Within r2SCAN meta-GGA, In₄N₂PSb [P3m1, trigonal] (remark: without LO-TO splitting) is found to have a highest-frequency Γ mode without LO–TO splitting of 500 1/cm. MgCd₃Hg₂Te₆ [P3m1, trigonal] (uniaxial strain ε = +2.4% along [11̄00]) was studied in GGA-PBEsol (remark: doubtful: differences from other cells or methods may come from unequal k-meshes, smearings or other settings; without LO-TO splitting), where its highest-frequency Γ mode without LO–TO splitting equals 255 1/cm. Within SevenNet-0 (machine-learned potential), BaSr5SSe3Te2 [Cm] (-0.8% uniaxial strain along [100]) (remark: without LO-TO splitting) is found to have a highest-frequency Γ mode without LO–TO splitting of 180 1/cm. Mg4Zn2S3Se3 [P3m1] was studied in GGA-PBEsol (remark: without LO-TO splitting), where its highest-frequency Γ mode without LO–TO splitting equals 380 1/cm. ZrCuGaAl [Pmmm, orthorhombic] was studied in PET-MAD-S 1.6 (machine-learned potential) (remark: without LO-TO splitting), where its highest-frequency Γ mode without LO–TO splitting equals 337 1/cm. ZrS₂ [R3̄m, rhombohedral] was studied in rVV10 (remark: without LO-TO splitting), where its highest-frequency Γ mode without LO–TO splitting equals 333 1/cm. When ZrS2 (P-3m1) is measured, the highest zone-centre phonon is 335 cm⁻¹ (Raman at room temperature). Hf₂ZrIr₆Pt₃ [C2/m, monoclinic] (biaxial ε∥ = -1.5%, (001) plane) was studied in GGA-PBEsol (remark: without LO-TO splitting), where its highest-frequency Γ mode without LO–TO splitting equals 233 1/cm. YScIn2N4 [P4/mmm] was studied in GGA-PBEsol (remark: without LO-TO splitting), where its highest-frequency Γ mode without LO–TO splitting equals 499 1/cm. CdAs₂ [I4₁22, tetragonal] (biaxial ε∥ = -1.5%, (110) plane) was studied in GGA-PBEsol (remark: without LO-TO splitting), where its highest-frequency Γ mode without LO–TO splitting equals 257 1/cm. CsCd₂ [Imma, orthorhombic] was studied in DFT-LDA (remark: without LO-TO splitting), where its highest-frequency Γ mode without LO–TO splitting equals 99 1/cm. Within optB86b-vdW, Ca₂Ge [Fm3̄m, cubic] (remark: without LO-TO splitting) is found to have a highest-frequency Γ mode without LO–TO splitting of 191 1/cm. ScAl₂CNO [R3̄m, rhombohedral] (uniaxial strain ε = -1.5% along [112̄0]) was studied in GGA-PBEsol (remark: without LO-TO splitting), where its highest-frequency Γ mode without LO–TO splitting equals 714 1/cm. Ti₄GeSiC₂ [P6̄m2, hexagonal] was studied in PET-OMat-S (machine-learned potential) (remark: without LO-TO splitting), where its highest-frequency Γ mode without LO–TO splitting equals 628 1/cm. Ge₄SSeTe₂ [R3m, rhombohedral] (biaxial ε∥ = -0.5%, (0001) plane) was studied in GGA-PBEsol (remark: without LO-TO splitting), where its highest-frequency Γ mode without LO–TO splitting equals 226 1/cm. HfZr₂Se₃Te₃ [P3m1, trigonal] (pressurized to 4.5 GPa) was studied in rVV10 (remark: without LO-TO splitting), where its highest-frequency Γ mode without LO–TO splitting equals 244 1/cm. MgScAu2 [P4/mmm] was studied in GGA-PBEsol (remark: without LO-TO splitting), where its highest-frequency Γ mode without LO–TO splitting equals 261 1/cm. Ni3C [R-3c] (+1% uniaxial strain along [11-20]) was studied in GGA-PBEsol (remark: without LO-TO splitting), where its highest-frequency Γ mode without LO–TO splitting equals 705 1/cm. ScNbMoGa [P4mm, tetragonal] (biaxial ε∥ = +1%, (110) plane) was studied in GGA-PBEsol (remark: without LO-TO splitting), where its highest-frequency Γ mode without LO–TO splitting equals 263 1/cm. Ni2STe [P-4m2] was studied in r2SCAN meta-GGA (remark: without LO-TO splitting), where its highest-frequency Γ mode without LO–TO splitting equals 410 1/cm. Within GGA-PBEsol, MgBiO₃ [R3̄, rhombohedral] (remark: without LO-TO splitting) is found to have a highest-frequency Γ mode without LO–TO splitting of 551 1/cm. Within SevenNet-0 (machine-learned potential), ZrNbMo [Imma, orthorhombic] (remark: without LO-TO splitting) is found to have a highest-frequency Γ mode without LO–TO splitting of 220 1/cm. Ba₃La₄O₉ [R3, rhombohedral] was studied in GGA-PBEsol (remark: without LO-TO splitting), where its highest-frequency Γ mode without LO–TO splitting equals 590 1/cm. Rh2PdZn3 [P4/mmm] was studied in PET-OMAD-S (machine-learned potential) (remark: without LO-TO splitting), where its highest-frequency Γ mode without LO–TO splitting equals 226 1/cm. SrIn2Se4 [I422] was studied in PET-OMat-S (machine-learned potential) (remark: without LO-TO splitting), where its highest-frequency Γ mode without LO–TO splitting equals 232 1/cm.